With r²SCAN, we obtain for Zn3HgSe2Te2 (P3m1) (uniaxial [11-20] strain of -1.5%) a lattice constant a of 4.234 Å, a lattice constant c of 14.09 Å, a density of 6.215 g/cm³, a mean distance to the nearest neighbour of 2.558 Å, a shortest distance from Te to its first shell of neighbours of 2.608 Å and a longest distance from Te to its first shell of neighbours of 2.769 Å.
With r²SCAN, we obtain for Sc3Co2Pd (P4/mmm) a lattice constant a of 3.196 Å, a lattice constant c of 9.593 Å, a density of 6.086 g/cm³, a mean distance to the nearest neighbour of 2.737 Å and a mean distance from Pd to its 14 nearest neighbours of 2.993 Å.
Calculations on Sn3Se4Te2 (P-3m1) (+1.6% uniaxial strain along [11-20]) with r2SCAN+D3(BJ) yield a lattice constant a of 3.922 Å, a lattice constant c of 19.01 Å, a density of 6.021 g/cm³, a mean distance to the nearest neighbour of 2.770 Å, a shortest distance from Sn to its first shell of neighbours of 2.727 Å and a longest distance from Sn to its first shell of neighbours of 2.906 Å.
With PBEsol, we obtain for ordered AgBr0.25Cl0.75 (Amm2) a lattice constant a of 4.308 Å, a lattice constant b of 9.924 Å, a lattice constant c of 10.30 Å, a density of 4.660 g/cm³ and a mean distance to the nearest neighbour of 2.536 Å.
Calculations on LuAt3 (Cmcm) with r2SCAN+D3(BJ) yield a lattice constant a of 4.024 Å, a lattice constant b of 14.24 Å, a lattice constant c of 11.77 Å, a density of 7.924 g/cm³, a mean distance to the nearest neighbour of 3.098 Å and a mean distance from Lu to its 6 nearest neighbours of 3.099 Å.
With PBEsol, we obtain for In2ScYN4 (R3m) (uniaxial [0001] strain of -2%) a lattice constant a of 3.328 Å, a lattice constant c of 31.28 Å, a density of 6.964 g/cm³, a mean distance to the nearest neighbour of 2.302 Å, a shortest distance from Sc to its first shell of neighbours of 2.243 Å and a longest distance from Sc to its first shell of neighbours of 2.303 Å.
Calculations on Al2SrSe4 (Cccm) with r²SCAN yield a lattice constant a of 6.222 Å, a lattice constant b of 11.03 Å, a lattice constant c of 11.06 Å, a density of 4.003 g/cm³ and a mean distance to the nearest neighbour of 2.515 Å. In the lab, it shows a = 6.27 Å (crystal structure determination, on the paper's own axes).
With r²SCAN, we obtain for AlGaIn2P4 (Cm) (under biaxial strain of -3.6% in the (100) plane) a lattice constant a of 13.62 Å, a lattice constant b of 3.873 Å, a lattice constant c of 6.706 Å, a density of 4.286 g/cm³, a mean distance to the nearest neighbour of 2.382 Å and a shortest distance from In to its first shell of neighbours of 2.467 Å.
With r²SCAN, we obtain for ordered AlP0.5Sb0.5 (Pmc2_1) (under biaxial strain of -0.5% in the (001) plane) a lattice constant a of 4.080 Å, a lattice constant b of 7.080 Å, a lattice constant c of 6.768 Å, a density of 3.511 g/cm³, a mean distance to the nearest neighbour of 2.445 Å and a shortest distance from Al to its first shell of neighbours of 2.373 Å.
With HSE06, we obtain for silicon dioxide (SiO2) (P6_322) a lattice constant a of 5.077 Å, a lattice constant c of 8.555 Å, a density of 2.090 g/cm³, a mean distance to the nearest neighbour of 1.605 Å, a shortest distance from O to its first shell of neighbours of 1.602 Å and a longest distance from O to its first shell of neighbours of 1.608 Å. As measured, it has a = 5.01 Å (β-tridymite (intermediate)). As measured, SiO2 (phase not stated) has a density of 2.65 g/cm³ (crystalline).
Calculations on Heusler AlCo2Ta with r²SCAN yield a lattice constant a of 5.921 Å, a density of 10.43 g/cm³, a mean distance to the nearest neighbour of 2.564 Å, a shortest distance from Ta to its first shell of neighbours of 2.564 Å and a longest distance from Ta to its first shell of neighbours of 2.564 Å. In the lab, it shows a = 5.93 Å (298 K).
With r²SCAN, we obtain for IrCsS2 (P6_3/mmc) a lattice constant a of 3.768 Å, a lattice constant c of 14.61 Å, a density of 7.196 g/cm³ and a mean distance to the nearest neighbour of 2.665 Å.
With r²SCAN, we obtain for scheelite-type lead(II) molybdate (P = 12 GPa) a lattice constant a of 5.289 Å, a lattice constant c of 11.34 Å, a density of 7.685 g/cm³, a mean distance to the nearest neighbour of 1.888 Å, a shortest distance from Pb to its first shell of neighbours of 2.484 Å and a longest distance from Pb to its first shell of neighbours of 2.509 Å. Experiment gives PbMoO4 (tetragonal 4/m, I41/a) at ambient pressure a density of 6.95 g/cm³ (single crystal). Experiment gives PbMoO4 (wulfenite, I41/a) at ambient pressure a = 5.435, c = 12.11 Å.
With r²SCAN, we obtain for niobium subcarbide (Nb2C) (P-3m1) (uniaxial [0001] strain of -2.4%) a lattice constant a of 3.150 Å, a lattice constant c of 4.863 Å, a density of 7.860 g/cm³, a mean distance to the nearest neighbour of 2.192 Å, a shortest distance from C to its first shell of neighbours of 2.192 Å and a longest distance from C to its first shell of neighbours of 2.192 Å. Experiment gives unstrained Nb2C (Mo2C type, P-3m1) a = 3.122, c = 4.964 Å and a density of 7.85 g/cm³ (x-ray).
Calculations on Ga5P2As2Sb (R3m) (at 1.5 GPa) with r²SCAN yield a lattice constant a of 3.984 Å, a lattice constant c of 48.92 Å, a density of 5.053 g/cm³, a mean distance to the nearest neighbour of 2.404 Å, a shortest distance from Ga to its first shell of neighbours of 2.335 Å and a longest distance from Ga to its first shell of neighbours of 2.622 Å.
Calculations on ZrSnSe2Te2 (Pm) with r2SCAN+D3(BJ) yield a lattice constant a of 6.569 Å, a lattice constant b of 3.854 Å, a lattice constant c of 7.019 Å, a density of 5.822 g/cm³, a mean distance to the nearest neighbour of 2.741 Å and a mean distance from Sn to its 6 nearest neighbours of 2.860 Å.
Calculations on ordered Sc0.5Ga0.5N (P2/m) with r²SCAN yield a lattice constant a of 5.324 Å, a lattice constant b of 3.098 Å, a lattice constant c of 7.590 Å, a density of 5.679 g/cm³, a mean distance to the nearest neighbour of 2.141 Å and a β of the conventional cell of 91.00 °.
With r2SCAN+D3(BJ), we obtain for TeSe2 (R-3m) a lattice constant a of 3.934 Å, a lattice constant c of 18.74 Å, a density of 5.663 g/cm³, a mean distance to the nearest neighbour of 2.814 Å, a shortest distance from Te to its first shell of neighbours of 2.814 Å and a longest distance from Te to its first shell of neighbours of 2.814 Å.
With r2SCAN+D3(BJ), we obtain for PtSeTe (C2/m) a lattice constant a of 12.54 Å, a lattice constant b of 3.891 Å, a lattice constant c of 6.703 Å, a density of 9.591 g/cm³, a mean distance to the nearest neighbour of 2.577 Å and a β of the conventional cell of 121.7 °.
Calculations on SrPb5Te6 (C2/m) (+4.5% biaxial strain in the (010) plane) with r²SCAN yield a lattice constant a of 8.412 Å, a lattice constant b of 13.52 Å, a lattice constant c of 8.407 Å, a density of 6.960 g/cm³, a mean distance to the nearest neighbour of 3.279 Å and a shortest distance from Sr to its first shell of neighbours of 3.351 Å.
With HSE06, we obtain for CuBaBSe3 (C2/m) (P = 6 GPa) a lattice constant a of 11.29 Å, a lattice constant b of 6.731 Å, a lattice constant c of 7.838 Å, a density of 5.746 g/cm³ and a mean distance to the nearest neighbour of 2.204 Å.
Calculations on B2 YZn (Pm-3m) (at 1 GPa) with PBEsol yield a lattice constant a of 3.502 Å, a density of 5.964 g/cm³, a mean distance to the nearest neighbour of 3.033 Å, a shortest distance from Zn to its first shell of neighbours of 3.033 Å, a longest distance from Zn to its first shell of neighbours of 3.033 Å and a change in volume of -1.482 %. In the lab, YZn (CsCl type, Pm-3m) at ambient pressure shows a = 3.577 Å (298 K).
With r2SCAN+D3(BJ), we obtain for TiNbSe (P4/nmm) a lattice constant a of 3.355 Å, a lattice constant c of 9.730 Å, a density of 6.664 g/cm³, a mean distance to the nearest neighbour of 2.641 Å and a mean distance from Se to its 5 nearest neighbours of 2.620 Å.
Calculations on AlGa2N3 (Imm2) (under biaxial strain of +2% in the (001) plane) with r²SCAN yield a lattice constant a of 3.217 Å, a lattice constant b of 9.652 Å, a lattice constant c of 4.357 Å, a density of 5.118 g/cm³, a mean distance to the nearest neighbour of 1.919 Å and a shortest distance from Al to its first shell of neighbours of 1.895 Å.
With r²SCAN, we obtain for Rb2PdBr4 (I4/mmm) a lattice constant a of 7.615 Å, a lattice constant c of 9.117 Å, a density of 3.750 g/cm³ and a mean distance to the nearest neighbour of 2.768 Å.
With r²SCAN, we obtain for ordered Mg0.5Zn0.5O (Cmmm) (P = 4.5 GPa) a lattice constant a of 7.647 Å, a lattice constant b of 7.650 Å, a lattice constant c of 3.264 Å, a density of 4.233 g/cm³, a mean distance to the nearest neighbour of 1.925 Å and a shortest distance from Zn to its first shell of neighbours of 1.935 Å.
Calculations on FeRbSe2 (C2/c) (under biaxial strain of -0.8% in the (010) plane) with HSE06 yield a lattice constant a of 7.579 Å, a lattice constant b of 12.39 Å, a lattice constant c of 5.780 Å, a density of 3.967 g/cm³, a mean distance to the nearest neighbour of 2.682 Å and a shortest distance from Fe to its first shell of neighbours of 2.377 Å. Experimentally, FeRbSe2 (C2/c) has a = 7.476, b = 12.1, c = 5.666 Å (295 K, powder X-ray diffraction, on the paper's own axes).
With r²SCAN, we obtain for Co2YGe2 (I4/mmm) (under biaxial strain of +3% in the (001) plane) a lattice constant a of 4.041 Å, a lattice constant c of 9.815 Å, a density of 7.296 g/cm³, a mean distance to the nearest neighbour of 2.494 Å, a shortest distance from Ge to its first shell of neighbours of 2.335 Å and a longest distance from Ge to its first shell of neighbours of 2.566 Å. In the lab, unstrained Co2YGe2 (ThCr2Si2-type tetragonal, I4/mmm) shows a = 3.97, c = 10.06 Å (300 K, powder x-ray diffraction).
Calculations on Sr3BaSiGe3 (Pmm2) with r²SCAN yield a lattice constant a of 4.178 Å, a lattice constant b of 4.882 Å, a lattice constant c of 11.62 Å, a density of 4.527 g/cm³ and a mean distance to the nearest neighbour of 2.959 Å.
With r²SCAN, we obtain for Zn3LiKO4 (Cm) a lattice constant a of 11.51 Å, a lattice constant b of 3.314 Å, a lattice constant c of 8.098 Å, a density of 4.613 g/cm³, a mean distance to the nearest neighbour of 2.024 Å and a β of the conventional cell of 134.5 °.
With r²SCAN, we obtain for Al5PBi2Sb2 (R3m) (under biaxial strain of -0.8% in the (0001) plane) a lattice constant a of 4.286 Å, a lattice constant c of 53.23 Å, a density of 4.868 g/cm³, a mean distance to the nearest neighbour of 2.591 Å, a shortest distance from Bi to its first shell of neighbours of 2.679 Å and a longest distance from Bi to its first shell of neighbours of 2.736 Å.
With r2SCAN+D3(BJ), we obtain for tetraarsenic triselenide (As4Se3) (R-3m) a lattice constant a of 3.748 Å, a lattice constant c of 39.37 Å, a density of 5.581 g/cm³, a mean distance to the nearest neighbour of 2.611 Å, a shortest distance from As to its first shell of neighbours of 2.529 Å and a longest distance from As to its first shell of neighbours of 2.779 Å.